Simulation summary

| Crystal | Symmetry | Case | Method | Remark | Volume [A^3/atom] | experimental value |
|---|---|---|---|---|---|---|
| In3Al2BP6 | P3m1 | at 6 GPa | MACE-MPA-0 (machine-learned potential) | - | 21 | - |
| titanium vanadium sulfide (TiVS2) | P-3m1 | - | MACE-MPA-0 (machine-learned potential) | - | 14 | - |
| Co-Pt-Ni compound Co5Pt4Ni | P3m1 | - | DFT-PBEsol | - | 13 | - |
| Bi2AsSe2 | C2/m | - | SCAN+rVV10 | - | 28 | - |
| Pt2Pd3Cu | P4/mmm | +0.8% uniaxial strain along [100] | PET-OMat-S (machine-learned potential) | - | 15 | - |
| CClF3 | Cmc21 | - | BEEF-vdW | - | 17 | - |
| Cu3TeSe3Br | R3m | - | PET-OMat-S (machine-learned potential) | - | 24 | - |
| LaCuOSe | P4/nmm | - | rev-vdW-DF2 | - | 18 | volume = 18.19 Å³/atom (diffraction) |
| strontium magnesium tin germanide (Sr4Mg4SnGe3) | Pm | - | PET-OMAD-S (machine-learned potential) | - | 26 | - |
| Sr3LaTa2Fe2O12 | P1 | spins ferromagnetic | DFT-PBEsol | - | 12 | - |
| GeMg4O5 | I4/mmm | at 20 GPa | DFT-PBEsol | - | 9 | - |
| Ga3Al2N4Sb | Cm | - | DFT-PBEsol | - | 13 | - |
| bismuth thallium iron oxide (BiTl2FeO6) | R3 | - | DFT-PBEsol | not the ground state | 14 | - |
| In7NP3As3 | R3m | - | DFT-r2SCAN | - | 25 | - |
| C4H5N3Se | P-1 | - | PET-OMat-S+D3(BJ) (machine-learned potential) | - | 11 | - |
| Ge3Pb3C4 | R3m | - | SevenNet-l3i5 (machine-learned potential) | doubtful: it relaxed to a cell whose proportions differ from the given one's by over 8% | 17 | - |
| Pb3SnSe4 | C2/m | at 2 GPa | DFT-PBEsol | - | 27 | - |
| La-Ga compound LaGa3 | I4/mmm | - | PET-OMat-S (machine-learned potential) | - | 22 | - |
| Nb-In compound Nb3In | Pm-3n | +1% biaxial strain in the (001) plane | MS0 | - | 19 | unstrained Nb3In (Pm-3n): volume = 18.64 Å³/atom (diffraction) |
| Ag3NbS3Te | R3m | - | PET-MAD-S 1.6 (machine-learned potential) | - | 29 | - |
| C38H22 | P2_1/c | - | PET-MAD-S 1.6+D3(BJ) (machine-learned potential) | - | 10 | volume = 10.64 Å³/atom (173 K, diffraction) |
| 2H-NbSe2 | P63/mmc | +3% uniaxial strain along [1-100] | r2SCAN+D3(BJ) | - | 23 | unstrained NbSe2 (P63/mmc): volume = 21.44 Å³/atom (diffraction) |
| platinum zinc oxide (Pt4ZnO8) | R-3m | - | DFT-PBEsol | - | 13 | - |
| Ag-Cu-Al compound Ag2CuAl4 | R3m | - | DFT (LDA) | - | 15 | - |
| GaAl4NAs4 | Imm2 | - | GFN1-xTB (tight binding) | - | 20 | - |
| YLuCl2Br4 | C2 | -0.75% biaxial strain in the (001) plane | rev-vdW-DF2 | - | 32 | - |
| potassium uranium oxide (K2UO4) | I4/mmm | +1% biaxial strain in the (100) plane | DFT-r2SCAN | - | 18 | unstrained K2UO4 (I4/mmm): volume = 17.62 Å³/atom (diffraction) |
| potassium zinc fluoride (KZn2F5) | Immm | - | DFT-PBEsol | - | 12 | - |
| Ga4BPAs4 | Imm2 | - | DFT-r2SCAN | - | 20 | - |
| MgCd3S2Se2 | R3m | - | DFT-PBEsol | - | 26 | - |
| CdP2 | Pna21 | - | PET-MAD-S 1.6 (machine-learned potential) | - | 23 | volume = 23.07 Å³/atom (diffraction) |
| Sr2Pd4ZnPb3 | P-4m2 | - | DFT-HSE06 | - | 24 | - |